DFT results

Calculations on Ga7B3 (P2_1/m) with r²SCAN yield a volume per atom of 16.9 A^3/atom.
Calculations on La3ScO6 (Pm) (NSP calculation) with r2SCAN+U yield a volume per atom of 14.9 A^3/atom.
With r2SCAN+U, we obtain for MnCrOF2 (P1) a volume per atom of 12.7 A^3/atom.
With r²SCAN, we obtain for L10 VRh a volume per atom of 13.4 A^3/atom. Measurements on it find a volume of 13.58 Å³/atom (diffraction).
Calculations on TiIrP (F-43m) with HSEsol yield a volume per atom of 15.5 A^3/atom.
With r2SCAN+rVV10, we obtain for PdTiS2 (P4/mmm) a volume per atom of 16.9 A^3/atom.
Calculations on NiPdSi (P-62m) with r²SCAN yield a volume per atom of 12.4 A^3/atom.
Calculations on SrZr2O5 (P-62m) with r²SCAN yield a volume per atom of 15.1 A^3/atom.
With r²SCAN, we obtain for Fe3Co4Ge (P4/mmm) a volume per atom of 11.6 A^3/atom.
Calculations on RuCu3Si3 (P2_1/m) with r²SCAN yield a volume per atom of 12.2 A^3/atom.
With r2SCAN+rVV10, we obtain for CuInAlTe4 (P-3m1) a volume per atom of 29.9 A^3/atom.
Calculations on GeSbSe4 (Pm) with r2SCAN+rVV10 yield a volume per atom of 27.6 A^3/atom.